{"compound": "CoYC2", "space_group": "Amm2", "system": "(010)-oriented surface, 11.3 Å thick", "method": "revPBE", "workfunction [eV]": 3.99}
{"compound": "Hf3SeS5", "space_group": "P31m", "system": "nanosheet, 1 layer thick", "method": "LDA", "ionization energy [eV]": 6.33}
{"compound": "NbMnP2", "space_group": "P-3m1", "method": "PBE", "electronic density of states near the Fermi level (within about 0.4 eV) [states/eV per atom]": 0.615, "degree of spin polarisation around EF [%]": -17.19, "maximum site-projected spin moment [μB]": 1.989}
{"compound": "PbSnI6", "space_group": "R3", "system": "sheet, 2 layers", "method": "HSE03", "ionization energy [eV]": 6.52}
{"compound": "BaHCl", "space_group": "P4/nmm", "system": "(100)-oriented surface, 11.1 Å thick", "method": "PBE", "ionization energy [eV]": 4.75}
{"compound": "NbSTe", "space_group": "R3m", "system": "nanosheet, 2 layers thick", "method": "LDA", "electronic density of states near the Fermi level (within about 0.2 eV) [states/eV per atom]": 1.091}
{"compound": "AlNbTiC", "space_group": "P-3m1", "system": "Zn substitutional on Al, dopant: Zn, 25%", "method": "PBEsol", "electronic density of states near the Fermi level (within about 0.4 eV) [states/eV per atom]": 0.411}
{"compound": "VS2O8", "space_group": "R3", "method": "r²SCAN", "a-axis lattice constant [Å]": 8.233, "lattice parameter c [Å]": 22.05}
{"compound": "Hg4ZnTe5", "space_group": "I-4m2", "system": "(100) surface, 7.0 Å film", "method": "LDA", "calculated min. direct gap [eV]": 0.886}
{"compound": "cubic HgTe", "space_group": "F-43m", "system": "(110)-oriented surface, 9.4 Å thick", "method": "HSE06", "calculated min. direct gap [eV]": 1.236, "measured": "bulk HgTe (zincblende, F-43m): band gap = 0.0 eV (298 K, zero-gap, direct)"}
{"compound": "W2TiSe3Te3", "system": "nanosheet", "method": "PET-OMat-S (machine-learned potential)", "mean 2D Young's modulus [N/m]": 60.54}
{"compound": "cassiterite (SnO2)", "system": "(100)-oriented surface, 12.1 Å thick", "method": "HSE06@PBE", "calculated band gap [eV]": 2.74, "measured": "bulk SnO2 (rutile, P42/mnm): band gap = 3.8 eV (powder, UV-vis-NIR diffuse reflectance)"}
{"compound": "YPd2Sb2", "space_group": "P4/nmm", "method": "PBE", "a-axis lattice constant [Å]": 4.467, "lattice parameter c [Å]": 11.28, "ρ [g/cm^3]": 8.043, "average nearest-neighbor distance [Å]": 2.773, "minimum nearest-neighbour distance [Å]": 2.568}
{"compound": "TiCu3NaSe4", "space_group": "P-43m", "system": "K substitutional on Na, 1 in every 4 substituted", "method": "PET-OMat-S (machine-learned potential)", "substitution energy [eV]": 0.33}
{"compound": "W2S3Se", "space_group": "Pm", "system": "nanosheet, 2 layers thick", "method": "vdW-DF-cx", "remark": "doubtful", "electron affinity [eV]": 4.49}
{"compound": "L21 SnFeRu2", "method": "WC", "electronic density of states near the Fermi level (within about 0.2 eV) [states/eV per atom]": 0.642, "avg. Fermi velocity vF [10⁵ m/s]": 3.375, "degree of spin polarisation around EF [%]": 63.57, "maximum site-projected spin moment [μB]": 2.989, "measured": "ordered moment = 3.16 μB (for Fe, at 15 K, by neutron diffraction, on a powder)"}